DFT results

Cl2LiO4Sb3 (Amm2) by r²SCAN → bulk modulus 57 GPa
MgBe2Se3 (magnesium beryllium selenide) (Cc) by AFQMC on cohesion (against r2SCAN) → ΔE_coh (AFQMC − DFT) 0.00 eV atom⁻¹
SeSi2 (Imma) by r2SCAN+rVV10 → volume per atom 23 Å3/atom
SrMg2P2 (P-3m1) by the RPA on formation and cohesion (on r2SCAN's orbitals) → E_f (RPA) -1.17 eV atom⁻¹, RPA cohesive energy 3.36 eV atom⁻¹
Cu2Se3SiTeZn (Cm) by HSE06 → calculated minimum vertical gap between the valence and conduction bands 1.35 eV, calculated E_gap with SO coupling 1.27 eV
Bi4SnTe7 (bismuth tin telluride) (P-3m1) by the RPA on formation and cohesion (on r2SCAN's orbitals) → RPA cohesive energy 2.66 eV atom⁻¹
NaSrVO4 (sodium strontium vanadium oxide) (Cmcm) by r²SCAN → volume per atom 15 Å3/atom
HfTe (hafnium telluride) (Pnma) by r²SCAN → crystallographic density D_x 10.58 g/cc, decomposition energy (negative if stable) 57 meV/atom, DOS at E_F 0.33 per eV per atom
Hf-Ni-Al compound HfNi2Al5 (I4/mmm), (114) surface, spin-restricted by r²SCAN → work function φ 4.5 eV
Ag2InBSe4 (I-4) by r2SCAN+rVV10 → crystallographic density D_x 5.90 g/cc, decomposition energy (negative if stable) 29 meV/atom, cohesive energy E_c 3.57 eV atom⁻¹
cubic MgMoO6Sr2, spin-restricted by r²SCAN → calculated E_gap 2.4 eV [measured: MgMoO6Sr2 (I4/m): band gap 2.7 eV (powder, diffuse reflectance)]
ScHf4NbSi4 (Pm), (30-1) surface by r²SCAN → surface energy per unit area 2.3 J/m²
BaMg2Sb2 (P-3m1), (10-12) surface by r²SCAN → surface energy per unit area 0.6 J/m²
CsSe4 (cesium selenide) (P21/c) by r2SCAN+rVV10 → bulk modulus 18 GPa
C3NZr4 (01-18) (R-3m) by r²SCAN → surface energy per unit area 1.7 J/m²
Nb-Au-Al compound NbAuAl2 (P4/mmm) by r²SCAN (remark: with spin-orbit coupling) → decomposition energy (negative if stable) 41 meV/atom
(NH4)2(HSO4)(H2PO4) (P21) by r2SCAN+rVV10 → volume per atom 9 Å3/atom
LiHg2GaS4 (lithium mercury gallium sulfide) (I-4) by r2SCAN+rVV10 → E_form -0.7 eV atom⁻¹
Sb2TeSe2 (C2/m) by rev-vdW-DF2 → magnetization M 0.0 μ_B/atom
Zr-Ti-Bi compound ZrTi2Bi (Cmcm) by r²SCAN → largest atomic magnetic moment 0.70 μ_B, magnetisation μ_0M 0.00 T, magnitude of the spin polarisation of the Fermi-level density of states 0.00 %, energy change from FM to the most stable non-FM ordering -25 meV per magnetic atom
AlCOY (10-10) (P63mc) by r²SCAN → ionization potential 3.8 eV
Na2Ca(SO4)2 (C2/c) by diffusion Monte Carlo on cohesion (with LDA's fixed nodes) → DMC cohesive energy 4.63 eV atom⁻¹
Na2HgTe2 (Ibam) by r2SCAN+rVV10 → E_form -0.7 eV atom⁻¹
LaTe3 (Cmcm) by HSE06 with spin-orbit coupling → spin–orbit lowering of the HSE06 gap E_g 0.00 eV, energy gap E_g from HSE06 neglecting spin-orbit interaction 0.00 eV